At the r2SCAN level, Al2GdGe2 (P-3m1) shows a volume per atom of 21 Å³/atom.
According to PBE0, Sr3Mg8MnP8O32 (P-3) has a formation energy of -2.8 eV atom⁻¹.
According to HSE06 with spin-orbit coupling where it matters, over all directions, Cr2Cs6O7 (P21/c) (carriers: electrons) (remark: without spin-orbit coupling) has an effective mass of electrons of 0.63 m_0.
At the HSE06+D3 level, ordered CdTe0.25S0.75 (Pmm2) shows a calculated direct band gap of 1.39 eV, a calculated band gap with SOC of 1.33 eV, a ρ_calc of 5.28 g/cm³ and a formation energy with respect to competing phases of 23 meV atom⁻¹.
At the r2SCAN level, Sr24Nb15O64As (R3m) shows a magnetic moment per atom of 0.0 μB/atom.
At the HSE06 with spin-orbit coupling level, CdS2O7 (P21/c) shows a calculated electronic band gap of 6.3 eV.
According to r2SCAN, the (012) surface of Hf3ScSi4 (Pm) has a specific surface energy of 1.5 J m-2.
At the G0W0 with spin-orbit coupling level, RbAsO2 (Pbcm) shows a calculated electronic band gap of 6.4 eV.
At the r2SCAN level, Zr8O3N2 (R-3m) shows a bulk elastic modulus of 189 GPa.
According to r2SCAN, the (211) surface of cubic perovskite SrSiO3 has a specific surface energy of 0.5 J m-2.
At the r2SCAN level, the (10-1) surface of Bi8NiIn3Nb4O28 (P1) (remark: may be polar) shows a specific surface energy of 0.8 J m-2.
According to optB86b-vdW, rhombohedral As2Te3 has a volume per atom of 28 Å³/atom. Experimentally, As2Te3 (C2/m) has a volume of 28.45 Å³/atom (diffraction).
At the HSE06 level, ZrHf2GeO8 (I-42m) shows a magnetic moment per atom of 0.0 μB/atom.
According to r2SCAN+rVV10, In2Hg2Sr (I4/mmm) has a Wulff shape elongation of 1.16, a flatness of the crystal's equilibrium form of 1, an average surface energy of the equilibrium crystal shape of 0.73 J m-2, a formation energy of a 5 nm nanoparticle of -0.280 eV atom⁻¹, a sphericity of the Wulff shape of 0.93 and a {001} Wulff area fraction of 1.1 %.
At the r2SCAN level, Mg5Pd2 (P63/mmc) shows a modulus of elasticity in shear of 27 GPa and an elastic modulus of 72 GPa.
According to r2SCAN+rVV10, the (0001) surface of MoNa3Cl6 (P-31c) has a VBM depth below vacuum of 6.4 eV.
At the r2SCAN level, CuMn3La2Ge4 (P-4m2) shows a ρ_calc of 6.84 g/cm³, a formation energy with respect to competing phases of 15 meV atom⁻¹, a cohesive energy (E_coh) of 4.32 eV atom⁻¹ and a DOS at the Fermi level of 0.53 per eV per atom.
At the r2SCAN+rVV10 level, the (10-10) surface of Nb3AsTe3 (P63/m) shows a WF of 4.9 eV.
At the r2SCAN+rVV10 level, NiGe8As7Te20 (Cm) shows a calculated electronic band gap of 0.0 eV.
At the HSEsol level, AlIn20Bi11Se48 (F222) shows a magnetic moment per atom of 0.0 μB/atom.
According to r2SCAN, Al2NbTi3 (P-3m1) has a volume per atom of 17 Å³/atom.
According to r2SCAN, the (013) surface of o-Ni4B3 (no spin) has a specific surface energy of 2.2 J m-2.
At the r2SCAN level, the (010) surface of CaY5Ag6 (Cmmm) shows a specific surface energy of 1.0 J m-2.
According to r2SCAN, the (001) surface of ZnNi2Tb2 (Immm) (no spin) has a WF of 2.6 eV.
At the r2SCAN+rVV10 level, GaAg5 (P-62m) shows a magnetic moment per atom of 0.0 μB/atom.
According to r2SCAN, GaLa5 (C2/m) (remark: the magnetic order is undecided) has a largest atomic magnetic moment of 0.22 Bohr magnetons, a magnetic polarization J of 0.02 T, an absolute spin polarisation at the Fermi level of 3 % and an E(lowest non-FM order) − E(FM) of 2 meV per magnetic atom.
According to PBEsol, the (11-22) surface of Bi3Sr5 (P63/mcm) has a specific surface energy of 0.6 J m-2.
According to r2SCAN, MgPr2Ge2 (P4/mbm) has a formation energy of -0.8 eV atom⁻¹.
According to r2SCAN, Co3CuGa4 (Pmmm) has a modulus of elasticity in shear of 69 GPa and an elastic modulus of 182 GPa.
According to r2SCAN, FeCo2Al8 (Immm) has a square root of the Fermi-surface average of v_F² of 4.69 10⁵ m/s, a plasma energy along the a direction of 3.75 eV, a b-axis plasma frequency of 2.19 eV and an unscreened plasma frequency along c of 2.13 eV.
At the r2SCAN level, the (221) surface of Sm5Ir3 (P4/ncc) shows a WF of 2.8 eV.
At the r2SCAN level, GaZn2Zr (P4/mmm) shows a volume per atom of 16 Å³/atom.